Computed values

In experiments on unstrained PbS (Fm-3m), the highest zone-centre phonon is 65 cm⁻¹ (at 300 K). galena (PbS) (space group Fm-3m) (+1% uniaxial strain along [110]) was studied in DFT-LDA (remark: without LO-TO splitting), where its highest optical phonon frequency at Γ equals 83 cm-1.
Within optB86b-vdW, Zr2TiCu2In3 (space group Amm2) (remark: doubtful: it includes the strain energy of another functional's geometry) is found to have a formation energy per atom of -0.22 eV atom⁻¹.
Within MACE-MPA-0 (machine-learned potential), Hf₂Au₃Rh (space group No. 99) (remark: without LO-TO splitting) is found to have a highest optical phonon frequency at Γ of 168 cm-1.
Within rVV10, LaHCl₂ (space group No. 194) is found to have a formation energy per atom of -2.02 eV atom⁻¹.
Within HSE06 hybrid DFT, CoPt₂NiSi₂ (space group No. 160) (-0.75% isotropic strain within the (0001) plane) is found to have a DOS within ~0.2 eV of E_F of 0.206 states/eV per atom, an energy relative to the unstrained structure of 1.116 meV per atom and an average in-plane stress (tensile positive) of -1.902 GPa.
CuAgHgSnSe2Te2 (space group C2) was studied in r2SCAN meta-GGA, where its DOS within ~0.2 eV of E_F equals 0.080 states/eV per atom.
Within optB88-vdW, AgZnSH (space group No. 166) (remark: doubtful) is found to have an electron effective mass of 0.69 m₀.
Hf₃TiP₄ (space group No. 156) (external pressure of 5 GPa) was studied in HSE06 hybrid DFT, where its calculated band gap equals 0.00 eV.
VPd₂Au (space group No. 123) ([100] axis strained by +1.5%, remaining dimensions unchanged) was studied in HSE06 hybrid DFT, where its calculated band gap equals 0.00 eV.
Within PET-OMat-S (machine-learned potential), NbWIr₆ (space group No. 187) is found to have a B_0 of 313 GPa.
TaWCu₂ (space group No. 6) was studied in PET-OMat-S (machine-learned potential), where its mean atomic volume equals 14.5 Å³ per atom.
Within r2SCAN meta-GGA, In₆NP₄As (space group No. 146) is found to have a lowest zone-center optical phonon frequency (negative if imaginary) of 54.35 cm-1.
Within DFT (PBEsol), Li₄SrAs₂ (space group No. 166) is found to have an elastic stiffness constant C13 of 10.85 GPa, an elastic stiffness constant C33 of 86.12 GPa, an elastic stiffness constant C44 of 26.57 GPa, a Poisson's ratio (Hill) of 0.167, a v_L (polycrystal) of 5.026 km s⁻¹ and a polycrystalline transverse sound velocity of 3.179 km s⁻¹.
Mg₅Se₂Te₃ (space group No. 160) was studied in HSE06 hybrid DFT, where its calculated smallest direct gap equals 2.626 eV.
Within HSEsol+SOC, La₂AgAuIn₂Ga₄ (space group No. 5) (+0.8% isotropic strain within the (001) plane) is found to have a calculated band gap of 0.00 eV.
When NbNi2Al (Heusler, Fm-3m) is measured, the Debye temperature is 280 K. NbNi₂Al (space group No. 123) was studied in SevenNet-0 (machine-learned potential), where its elastic stiffness constant C44 equals 77.09 GPa, its Poisson's ratio (Hill) equals 0.380, its v_L (polycrystal) equals 5.826 km s⁻¹, its polycrystalline transverse sound velocity equals 2.562 km s⁻¹ and its Debye temperature derived from elastic moduli equals 365.4 K.